DFT results

* high cristobalite (silicon dioxide), +1.5% uniaxial strain along [111]: non-SCC DFTB (tight binding) V/N 16.3 Å³ per atom; vs experiment: unstrained SiO2 (Fd-3m): volume 15.04 Å³/atom (diffraction)
* wurtzite-stannite MgCu<sub>2</sub>SiS<sub>4</sub>, +1.5% biaxial strain in the (100) plane: HSE06+BSE index of refraction at 589 nm (excitons included) 2.606
* orthorhombic AgCd<sub>2</sub>AlS<sub>4</sub> [Ama2]: DFT (r2SCAN) m<sub>e</sub>* 0.21 m_e
* rhombohedral TaZrCN [R-3m], on the lattice of TaNbCN: DFT-PBEsol DOS within ~0.2 eV of E<sub>F</sub> 0.265 states/eV per atom
* tetragonal CoCuAuNi<sub>2</sub> [P4mm], -0.8% biaxial strain in the (001) plane: hybrid DFT (HSE06) (remark: doubtful: the cell isn't fully relaxed) magnetic moment per atom 0.83 μB/atom
* monoclinic ordered Sr<sub>0.5</sub>Ba<sub>0.5</sub>O<sub>2</sub> [C2/m]: DFT-PBEsol hole eff. mass (directional harmonic avg.) 2.859 m_e, Hill-averaged shear modulus G<sub>H</sub> 41.29 GPa, Hill Young's modulus E<sub>H</sub> 105.9 GPa, ν<sub>H</sub> 0.282, isotropic aggregate V<sub>P</sub> 5.028 km/s
* CS2 [Cmce], at 0.5 GPa: HSE06+D3 computed bandgap energy 4.02 eV
* hexagonal V<sub>4</sub>PbC<sub>2</sub>As [P-6m2], on the lattice of V4GaC2As: r2SCAN+rVV10 DOS within ~0.2 eV of E<sub>F</sub> 0.593 states/eV per atom
* Mo2S3 [P21/m], +2.25% biaxial strain in the (001) plane: GFN1-xTB (tight binding) (remark: doubtful: it relaxed to a cell whose proportions differ from the given one's by over 8%) computed bandgap energy 0.00 eV
* trigonal SrAg<sub>2</sub>S<sub>2</sub> [P-3m1]: MS0 formation energy from the elements -0.93 eV/atom
* rhombohedral Pb<sub>2</sub>Hf<sub>7</sub>O<sub>16</sub> [R-3], +5.4% shear strain between [1-100] and [0001]: MN12-SX computed direct band gap 4.795 eV
* monoclinic BaSCl [C2/m]: sX-LDA computed direct band gap 2.943 eV
* triclinic C<sub>18</sub>H<sub>12</sub>AuS<sub>12</sub> [P-1]: r2SCAN+D3(BJ) formation energy from the elements 0.03 eV/atom
* trigonal Ba<sub>3</sub>SrRh<sub>2</sub>O<sub>9</sub> [P-3m1]: PBEsol+DMFT maximum long-time d-shell magnetic moment in the paramagnetic phase 1.167 μ_B, max. instantaneous d moment 1.788 μ_B
* orthorhombic MgIn<sub>2</sub>ZrN<sub>4</sub> [Pmm2]: DFT (r2SCAN) m<sub>e</sub>* 0.14 m_e
* orthorhombic Y<sub>7</sub>Ni<sub>2</sub>TeSe [Imm2], -0.5% uniaxial strain along [001]: hybrid DFT (HSE06) computed bandgap energy 0.00 eV
* MgPt2Al [P4/mmm]: hybrid DFT (HSE06) computed bandgap energy 0.00 eV
* trigonal TiPt<sub>2</sub>S<sub>2</sub>Se<sub>4</sub> [P3m1], at 0.5 GPa: SOGGA computed bandgap energy 0.00 eV
* In7GaP2As6 [Pmm2], +2% biaxial strain in the (001) plane: GAM computed bandgap energy 0.00 eV
* trigonal TaTi<sub>2</sub>O<sub>6</sub> [P-31c]: MACE-MPA-0 (machine-learned potential) V/N 11.0 Å³ per atom
* monoclinic TaPtS<sub>4</sub> [P2/m]: HSE06+D3(BJ) computed bandgap energy 0.00 eV
* cubic Cd<sub>3</sub>SbI<sub>3</sub> [Pm-3m]: DFT (r2SCAN) formation energy from the elements -0.47 eV/atom
* monoclinic C<sub>24</sub>H<sub>20</sub>O<sub>4</sub> [P2<sub>1</sub>/c]: HSE06+D3(BJ) computed bandgap energy 0.93 eV
* BaBi2S4 [Cmcm]: PET-MAD-S 1.6 (machine-learned potential) lowest zone-center optical phonon frequency (negative if imaginary) -35.22 cm-1